First-principles data

Ca5 Pd2 Sn1 [No. 140] by r2SCAN → D<sub>calc</sub> 3.94 g/cc, decomposition energy (negative if stable) 6 meV/atom, cohesive energy E<sub>c</sub> 3.40 eV atom⁻¹, total DOS at the Fermi energy 0.55 per eV per atom
La1 N2 Ni2 Sr1(010) surface [No. 31], nonmagnetic calculation by r2SCAN → surface energy σ 0.66 J/m2
Al1 Ir2 La2 [No. 64] by r2SCAN → V/N 22.3 Å3/atom
demicheleite-(Cl) (bismuth sulfochloride) [No. 62], (100) facet by r2SCAN+rVV10 → surface energy σ 0.28 J/m2
Mo1 Na1 O4 Rb1 [No. 82] by r2SCAN → formation energy -2.21 eV atom⁻¹
Al2 Si2 U1 [No. 164] by r2SCAN → V/N 20.1 Å3/atom
Ag2 Br10 Ca3 K2 [No. 12] by r2SCAN+rVV10 → formation energy -1.78 eV atom⁻¹
I3 Li7 O2 [No. 139] by r2SCAN → r2SCAN electronic dielectric constant 3.81
RbCdCl3 [Pnma] by r2SCAN+rVV10 → formation energy -1.83 eV atom⁻¹; vs lab value: formation enthalpy = -856.3 kJ/mol, or -1.775 eV per atom (by solution calorimetry)
chalcopyrite silver indium sulfide [No. 122] by PET-MAD, in a cluster expansion on structures that the potential relaxed and DFT didn't → order–disorder T<sub>c</sub> (MLIP cluster expansion) 1989 K, temperature of complete disorder from a cluster expansion fitted to a machine-learned potential 2033 K, antisite fraction at 1000 K from an MLIP-based cluster expansion 0.0 %, E<sub>ord</sub> (MLIP-CE) 103 meV/atom
alpha-thorium disilicide, nonmagnetic calculation by r2SCAN+rVV10 → V/N 20.4 Å3/atom; vs lab value: ThSi2 (I41/amd): volume = 20.35 Å³/atom (diffraction)
Cu3 Ga1 Hg1 S4 [No. 8] by r2SCAN → total magnetic moment per atom 0.00 Bohr magnetons per atom
wurtzite cobalt(II) oxide [No. 186] by r2SCAN+U → calculated VBM–CBM gap 1.33 eV
silicon (dopant: gallium, concentration: 10^20.55 atoms/cm³, growth temperature: 1200 °C) by VASP (PBEsol with hybrid band edges) (remark: in holes, at the solubility limit) → common logarithm of the doping limit per cubic centimetre 20.04
Ag1 Ca3 Ni8 [No. 8] by r2SCAN → highest magnetic moment on any atom 0.49 μ_B, spontaneous magnetization 0.17 T, modulus of the electron spin polarization P(E<sub>F</sub>) 45 %, energy of the lowest non-ferromagnetic order relative to the ferromagnetic state 18 meV per magnetic atom
Ba2ZnTeO6 [R-3m] by r2SCAN → V/N 14.1 Å3/atom
GaAs containing 10^18.7 Zn atoms/cm³, grown at 800 °C and anion richness 0.3 (0 = anion-poor, 1 = anion-rich) by HSE (33% exact exchange) defect and phase energies with PBEsol corrections in mass action (remark: in holes, at the solubility limit) → common logarithm of the doping limit per cubic centimetre 19.77
germanium in the (001) face of silicon at +1 percent strain with the arsenic chemical potential set to Δμ = −0.05 eV by r2SCAN → E<sub>surf</sub> 0.500 J/m2, surface-clearing potential -0.936 eV, mean surface stress ⟨f⟩ 1.95 N/m, distance to the nearest boundary in the phase diagram 0.89 eV, energy change upon segregation ΔE<sub>seg</sub> -0.0166 eV
germanium (dopant: gallium, concentration: 10^20.3 atoms/cm³, growth temperature: 900 °C) by our DFT code (r2SCAN) → acceptor energy level 0.00847 eV, log10 of the solid solubility limit in atoms/cm³ 20.94
orthorhombic GeS [Pnma], (100) surface by band alignment in G0W0 (on r2SCAN's bands) → ionization energy (G0W0) 5.57 eV, electron affinity from one-shot GW 3.71 eV; vs lab value: GeS (Pnma): electron affinity = 4.11 eV (photoemission ionisation energy minus band gap); GeS (orthorhombic (GeS-type, Pnma)): ionisation energy = 5.7 eV (photoemission)
cubic antiperovskite Ca<sub>3</sub>SiO(110) surface, same facet, different termination by r2SCAN (remark: may be polar) → surface energy σ 1.50 J/m2
SiO2: α-quartz with 1 C and 3 N added, and 2 O removed, structure 86bad6 by our DFT code (PBEsol) → energy change from the start -0.07 eV
NdPO<sub>4</sub> (neodymium phosphate) [No. 21] by PBEsol, with faces that a learned potential relaxed and DFT didn't → E<sub>form</sub> of a 5 nm particle from MLFF-relaxed slabs not re-relaxed in DFT -2.919 eV atom⁻¹
KNa4Cl5 [R-3m] by r2SCAN → formation energy -2.11 eV atom⁻¹
Ba1 Sc1 Sn1 [No. 139] by r2SCAN+rVV10 → V/N 33.9 Å3/atom
Pd1 Ru1 Y2 [No. 225] by PBE → D<sub>calc</sub> 7.74 g/cc, decomposition energy (negative if stable) 3 meV/atom, cohesive energy E<sub>c</sub> 5.32 eV atom⁻¹, total DOS at the Fermi energy 0.45 per eV per atom
ScPd2Tl [Fm-3m] by r2SCAN+rVV10 → formation energy -0.68 eV atom⁻¹
Au on Pd(100) at −2% strain, at 318 K and 0.05 ML/s by PBE barriers and bonds in kinetic Monte Carlo → log₁₀ of the island number density in cm⁻² 12.47, exposed seed area fraction after 1 ML of deposition 3.01 %
Ga1 Ir1 Mg1 [No. 62] by r2SCAN → formation energy -0.50 eV atom⁻¹
Cu4 S7 Sc2 Zn2 [No. 160] by PBEsol → V/N 17.2 Å3/atom
TiV2Ru5Ge2 [P4/nmm] by r2SCAN → highest magnetic moment on any atom 1.14 μ_B, spontaneous magnetization 0.00 T, modulus of the electron spin polarization P(E<sub>F</sub>) 0.0 %, energy of the lowest non-ferromagnetic order relative to the ferromagnetic state -33 meV per magnetic atom
GaP grown in a hydrogen ambient (10^−1 bar, 800 °C, anion share 0.5) with Mg at a doping level of 10^15.6 cm⁻³ and given a post-growth anneal at 475 °C by HSE (33% exact exchange) defect and phase energies in mass action → μ − μ<sub>sat</sub> -0.829 eV